First-principles data

compound, space group, case, method, remark, result, observed
tetragonal In, I4/mmm, -, PET-OMat-S (machine-learned potential), doubtful: it relaxed to a cell whose proportions differ from the given one's by over 8%, cell volume per atom 27.7 A^3/atom, volume 26.14 Å³/atom (diffraction)
wurtzite AlN, P63mc, "(10-10) surface, 16.3 Å film", r²SCAN+D3(BJ), -, electron affinity χ 2.55 eV, AlN (P63mc): electron affinity 1.9 eV
rhombohedral Cd2AsCl, R3m, "(11-20) slab, 8.8-Å-thick slab", GGA-PBEsol, -, electron affinity χ 4.38 eV, -
anti-Ruddlesden–Popper Ca4Bi2O, -, -, GGA-PBEsol, -, conduction-band effective mass 0.20 m0, -
orthorhombic In6Al2As5PSb2, Imm2, -, r²SCAN, -, m_h* (harmonic average over directions) 0.087 m0; formation energy referenced to the Amm2 phases of In3AlP3Sb and In3AlAs3Sb 1.406 meV/atom, -
orthorhombic tungsten molybdenum selenide WMoSe4, Pmmn, "2D sheet, 2L", GGA-PBE, -, ionization potential 5.03 eV, -
BiSbTe3, P2/m, "sheet, 2 layers", PBE+D3(BJ), -, average nearest-neighbor distance 3.044 angstrom; separation of the outermost nuclei along the surface normal 17.61 angstrom; mean layer spacing 10.11 angstrom, -
Nb2W2MoS10, -, "As substituting for S (site 4 of 5) in a sheet, 1 in 20", LDA, doubtful: it includes the strain energy of another functional's geometry, substitution energy E_sub 2.59 eV, -
tetragonal potassium sodium indium telluride KNa3In4Te8, P422, -, GGA-PBEsol, -, m_h* (harmonic average over directions) 0.480 m0; formation energy referenced to the I4/mcm phases of KInTe2 and NaInTe2 2.706 meV/atom, -
rutile SnO2, -, "(100) slab, 4.8-Å-thick slab", HSE06@PBE, -, electron affinity χ 6.08 eV, SnO2 (P42/mnm): electron affinity 4.8 eV
orthorhombic Na3P2NO6, Imm2, -, GGA-PBEsol, -, Hill shear modulus 9.88 GPa; modulus of elasticity (Hill average) 25.96 GPa; highest zone-center phonon frequency of the computed cell 1313 cm⁻¹; formation energy referenced to the Imm2 phases of NaNO2 and NaPO2 1.486 meV/atom; Poisson's ratio from the Hill-averaged bulk and shear moduli 0.314; longitudinal wave velocity of the polycrystalline aggregate 4.015 km s⁻¹, -
hexagonal gallium aluminum nitride Ga2AlN3, P6_3mc, "V_Ga (q = 0) defect (site 2 of 2), 36-atom host supercell", GGA-PBE, -, mean outward displacement of first-shell atoms from the defect site 0.222 angstrom; maximum host-atom displacement Δr_max 0.238 angstrom, -
cubic vanadium nickel silicide VNiSi, F-43m, "Ta_V defect, 1 in every 8 substituted", GGA-PBE, -, a 5.512 angstrom; mean distance between the dopant and its 4 nearest neighbours 2.401 angstrom; volume change per atom 1.681 %, -
In2GaN2As, C2, "O substituting for N (next to 2 Ga and 2 In), 1 in 10", r²SCAN, -, D(E) averaged from about 0.4 eV below to about 0.4 eV above E_F 0.083 states/eV per atom, -
monoclinic tantalum molybdenum oxide TaMoO4, Pm, "2D sheet, 1L", GGA-PBE, doubtful: it includes the strain energy of another functional's geometry, formation energy per atom -2.10 eV per atom, -
WNbO4, P-421m, -, GGA-PBE, -, cell volume per atom 11.7 A^3/atom, -